Computed values

Q: What does vdW-DF3-opt2 give for ordered ZnS$_{0.75}$Te$_{0.25}$ in R3m (-3% [0001] uniaxial strain)?
A: The calculated energy gap is 0.34 eV.

Task: estimate the SCAN result for Al2 Ir1 V1 in P4/mmm.
Answer: calculated energy gap 0.00 eV

Task: estimate the HISS result for ordered Hf$_{1.5}$ZrTi$_{0.5}$Sn in Fmmm.
Answer: calculated energy gap 0.00 eV

Q: What does r²SCAN+rVV10 give for B2 Fe1 Ni2 Pt1 in Fmm2?
A: The calculated energy gap is 0.00 eV.

Task: estimate the HSE06 result for NaBiSSe in R3m.
Answer: calculated energy gap 1.92 eV

Q: What does HSE06 give for ordered AuBr$_{0.25}$Cl$_{0.75}$ in Amm2?
A: The calculated energy gap is 1.77 eV.

Task: estimate the LDA result for SiP in R-3m (at 3 GPa).
Answer: calculated energy gap 0.00 eV
In experiments on SiP (Cmc21) at ambient pressure, the band gap is 1.71 eV.

Q: What does HSE06 give for Cr1 Nb4 W1 in P4/mmm?
A: The calculated energy gap is 0.00 eV.

Task: estimate the r²SCAN+D3(BJ) result for Mo5 Sc1 in C2/m (under 3 GPa).
Answer: calculated energy gap 0.00 eV

Task: estimate the RS-DDH result for cadmium silicon phosphide (CdSiP$_{2}$) in I$\bar{4}$2d (+1.2% [110] uniaxial strain).
Answer: calculated energy gap 1.86 eV
Experiment gives unstrained CdSiP2 (I-42d) a band gap of 2.2 eV.

Q: What does HISS give for cubic germanium telluride in Fm$\bar{3}$m?
A: The calculated energy gap is 0.78 eV.
Experiment gives GeTe (R3m) an optical gap of 0.8 eV (crystalline, approximate absorption edge, probably Burstein-shifted above the true gap).

Q: What does HSEsol give for Hf1 Ni5 in Cmmm?
A: The calculated energy gap is 0.00 eV.

Q: What does sX-LDA give for Pb1 Ru1 in Pm$\bar{3}$m?
A: The calculated energy gap is 0.00 eV.

Task: estimate the HSE06 result for Al3 In4 N2 Sb5 in R3m.
Answer: calculated energy gap 0.00 eV

Task: estimate the DD-RSH-CAM+SOC result for yttrium fluorosulfide (YSF) in P$\bar{6}$m2.
Answer: calculated energy gap 3.30 eV

Task: estimate the PBEsol result for Ti3VRu4 in Im-3m.
Answer: calculated energy gap 0.00 eV